common salt (NaCl) by DFT (LDA) -> mean atomic volume 21 Å³ per atom [measured: volume 22.19 Å³/atom (diffraction)]
In2GaAlN4 [P3m1], ε_biax = -1% in the (0001) plane by PET-MAD-S 1.6 (machine-learned potential) -> mean atomic volume 13 Å³ per atom
rutile tin(IV) oxide [P4_2/mnm], at a pressure of 8 GPa by MACE-MPA-0+D3(BJ) (machine-learned potential) -> mean atomic volume 12 Å³ per atom [measured: SnO2 (P42/mnm) at ambient pressure: volume 11.91 Å³/atom (diffraction)]
LiBVO4 [Pnma] by PBE+U -> mean atomic volume 10 Å³ per atom
TlBi [P4/mmm] by DFT-PBE -> mean atomic volume 32 Å³ per atom
Mg3CdHgSSe4 [Pm], ε_biax = -1.2% in the (001) plane by MACE-MPA-0 (machine-learned potential) -> mean atomic volume 27 Å³ per atom
ScNiAs [F-43m] by DFT (LDA) -> mean atomic volume 15 Å³ per atom
1T-titanium(IV) selenide [P-3m1], ε_biax = +1% in the (0001) plane by DFT (LDA) -> mean atomic volume 20 Å³ per atom [measured: unstrained TiSe2 (P-3m1): volume 21.60 Å³/atom (diffraction)]
K4ZnP2 [R-3m] by DFT-PBEsol -> mean atomic volume 33 Å³ per atom [measured: volume 34.53 Å³/atom (diffraction)]
Au6CTe [P-6m2] by DFT-PBE -> mean atomic volume 20 Å³ per atom
CdZn4S5 [R3m] by MACE-MPA-0 (machine-learned potential) -> mean atomic volume 21 Å³ per atom
HfW2Mo3C6 [P3m1] by MACE-MPA-0 (machine-learned potential) -> mean atomic volume 11 Å³ per atom
rutile magnesium difluoride, uniaxially strained by +0.8% along [110] by vdW-DF-C09 -> mean atomic volume 11 Å³ per atom [measured: unstrained MgF2 (P42/mnm): volume 10.73 Å³/atom (diffraction)]
HfSnS4 [C2/m] by rev-vdW-DF2 -> mean atomic volume 23 Å³ per atom
Ge [Fm-3m] by DFT-PBE -> mean atomic volume 20 Å³ per atom [measured: Ge (Fd-3m): volume 22.63 Å³/atom (diffraction)]
PtPd2NiGe4 [Pm], ε_biax = -1.5% in the (001) plane by PET-OMAD-S (machine-learned potential) -> mean atomic volume 15 Å³ per atom